compound & space group & system & lab value & theory & volume [Å³/atom] \\
\hline
K$_2$VI$_5$Br & I4mm & - & - & r2SCAN & 38.0 \\
C$_6$H$_{12}$N$_2$O$_8$ & P-1 & 2 GPa & C6H12N2O8 (P-1) at ambient pressure: volume = 8.99 Å³/atom (120 K, diffraction) & r2SCAN+D3(BJ) & 7.8 \\
Ta$_4$Fe$_2$NiPdSn$_4$ & I-4 & - & - & HSEsol & 17.5 \\
Sc$_4$ZrO & C2/c & - & - & r2SCAN & 20.0 \\
CS$_{14}$ & R-3m & 1.5 GPa & CS14 (R-3m) at ambient pressure: volume = 25.30 Å³/atom (diffraction) & r2SCAN+D3(BJ)-ATM & 23.4 \\
SrScAgTe$_3$ & C2/m & - & - & PBEsol & 28.8 \\
YScAu$_2$Si$_2$ & P3m1 & 12 GPa & - & PBEsol & 16.9 \\
InScN$_2$ & P-3m1 & - & - & r2SCAN+rVV10 & 14.0 \\